{"formula": "bismuth germanate (Bi4Ge3O12)", "sg": "I-43d", "xc": "r2SCAN", "remark": "without LO-TO splitting", "highest-frequency Γ mode without LO–TO splitting [1/cm]": 814, "measured": "highest zone-centre phonon 816 cm⁻¹ (cubic eulytite, single crystal, 300 K, polarized Raman)"}
{"formula": "O6SbSr2Y", "sg": "Fm-3m", "xc": "r2SCAN", "remark": "has imaginary modes; without LO-TO splitting", "highest-frequency Γ mode without LO–TO splitting [1/cm]": 819}
{"formula": "cubic perovskite RbPbF3", "sg": "Pm-3m", "xc": "r2SCAN", "remark": "has imaginary modes; without LO-TO splitting", "highest-frequency Γ mode without LO–TO splitting [1/cm]": 183}
{"formula": "cesium nitrate-II", "xc": "r2SCAN", "remark": "without LO-TO splitting", "highest-frequency Γ mode without LO–TO splitting [1/cm]": 1431}
{"formula": "zinc-blende beryllium polonide", "xc": "r2SCAN", "remark": "without LO-TO splitting", "highest-frequency Γ mode without LO–TO splitting [1/cm]": 426}
{"formula": "TiSnO4", "sg": "I41md", "xc": "r2SCAN", "remark": "without LO-TO splitting", "highest-frequency Γ mode without LO–TO splitting [1/cm]": 780}
{"formula": "Ba3SrN2F2", "sg": "Cm", "xc": "r2SCAN", "remark": "without LO-TO splitting", "highest-frequency Γ mode without LO–TO splitting [1/cm]": 408}
{"formula": "Mo3S4Se2", "sg": "P3m1", "xc": "r2SCAN+rVV10", "remark": "without LO-TO splitting", "highest-frequency Γ mode without LO–TO splitting [1/cm]": 466}
{"formula": "BaO3Sn2", "sg": "Cmcm", "xc": "r2SCAN", "remark": "without LO-TO splitting", "highest-frequency Γ mode without LO–TO splitting [1/cm]": 633}
{"formula": "CaFeOS", "sg": "P63mc", "xc": "r2SCAN", "remark": "without LO-TO splitting", "highest-frequency Γ mode without LO–TO splitting [1/cm]": 669}
{"formula": "ThCr2Si2-type As2Rh2Sr", "xc": "r2SCAN", "remark": "without LO-TO splitting", "highest-frequency Γ mode without LO–TO splitting [1/cm]": 242}
{"formula": "GdCu2O4", "sg": "C2/c", "xc": "r2SCAN", "remark": "without LO-TO splitting", "highest-frequency Γ mode without LO–TO splitting [1/cm]": 643}
{"formula": "alpha-strontium cyanamide", "xc": "r2SCAN", "remark": "without LO-TO splitting", "highest-frequency Γ mode without LO–TO splitting [1/cm]": 2059}
{"formula": "Sr4Cu2O7", "sg": "P21/c", "xc": "r2SCAN", "remark": "without LO-TO splitting", "highest-frequency Γ mode without LO–TO splitting [1/cm]": 688}
{"formula": "Ba4Co3NbO12", "sg": "P1", "xc": "r2SCAN+U", "remark": "without LO-TO splitting", "highest-frequency Γ mode without LO–TO splitting [1/cm]": 789}
{"formula": "BaCaMnS3", "sg": "Cmcm", "xc": "r2SCAN+rVV10", "remark": "has imaginary modes; without LO-TO splitting", "highest-frequency Γ mode without LO–TO splitting [1/cm]": 330}
{"formula": "Au2S3Si", "sg": "Cmc21", "xc": "r2SCAN+rVV10", "remark": "has imaginary modes; without LO-TO splitting", "highest-frequency Γ mode without LO–TO splitting [1/cm]": 543}
{"formula": "Ba2Bi2S5", "sg": "C2/m", "xc": "r2SCAN+rVV10", "remark": "without LO-TO splitting", "highest-frequency Γ mode without LO–TO splitting [1/cm]": 274}
{"formula": "K3AuSn4", "sg": "Pmmn", "xc": "r2SCAN", "remark": "without LO-TO splitting", "highest-frequency Γ mode without LO–TO splitting [1/cm]": 182}
{"formula": "La3O14SbSi2Zn3", "sg": "P321", "xc": "r2SCAN", "remark": "has imaginary modes; without LO-TO splitting", "highest-frequency Γ mode without LO–TO splitting [1/cm]": 937}
{"formula": "BaTm2NiO5", "sg": "Pnma", "xc": "r2SCAN+U", "remark": "without LO-TO splitting", "highest-frequency Γ mode without LO–TO splitting [1/cm]": 620}
{"formula": "BaFe4O7", "sg": "P63/m", "xc": "r2SCAN+U", "remark": "without LO-TO splitting", "highest-frequency Γ mode without LO–TO splitting [1/cm]": 807}
{"formula": "antimony selenide (Sb2Se3)", "sg": "C2/m", "xc": "r2SCAN+rVV10", "remark": "without LO-TO splitting", "highest-frequency Γ mode without LO–TO splitting [1/cm]": 209, "measured": "Sb2Se3 (orthorhombic Pbnm, Pnma): highest zone-centre phonon 213.3 cm⁻¹ (single crystal, Raman spectroscopy)"}
{"formula": "diiron silicide (Fe2Si)", "sg": "P-3m1", "xc": "r2SCAN", "remark": "without LO-TO splitting", "highest-frequency Γ mode without LO–TO splitting [1/cm]": 380}
{"formula": "Cu2CdO4", "sg": "I41/amd", "xc": "r2SCAN", "remark": "without LO-TO splitting", "highest-frequency Γ mode without LO–TO splitting [1/cm]": 671}
{"formula": "CaCuN", "sg": "P42/mmc", "xc": "r2SCAN", "remark": "without LO-TO splitting", "highest-frequency Γ mode without LO–TO splitting [1/cm]": 726}
{"formula": "C4H7N8NaO3", "sg": "P-1", "xc": "r2SCAN+rVV10", "remark": "without LO-TO splitting", "highest-frequency Γ mode without LO–TO splitting [1/cm]": 3767}
{"formula": "barium triflate (BaC2S2O6F6)", "sg": "C2/c", "xc": "r2SCAN+rVV10", "remark": "without LO-TO splitting", "highest-frequency Γ mode without LO–TO splitting [1/cm]": 1327}
{"formula": "BaSr2SnSe4", "sg": "Imma", "xc": "r2SCAN+rVV10", "remark": "has imaginary modes; without LO-TO splitting", "highest-frequency Γ mode without LO–TO splitting [1/cm]": 160}
{"formula": "GeMg4Sn", "sg": "R-3m", "xc": "r2SCAN", "remark": "without LO-TO splitting", "highest-frequency Γ mode without LO–TO splitting [1/cm]": 275}
{"formula": "AsLaTe", "sg": "Pnma", "xc": "r2SCAN+rVV10", "remark": "without LO-TO splitting", "highest-frequency Γ mode without LO–TO splitting [1/cm]": 218}
{"formula": "Sr2CaAsN", "sg": "P4/mmm", "xc": "r2SCAN+rVV10", "remark": "without LO-TO splitting", "highest-frequency Γ mode without LO–TO splitting [1/cm]": 313}